How well do first-principles methods describe C7H11NOS (P-1)?

### Volume
| source | value | notes |
|---|---|---|
| r2SCAN+rVV10 | 8.36 Å³/atom | calculated |
| experiment | 8.99 Å³/atom | 292 K, diffraction |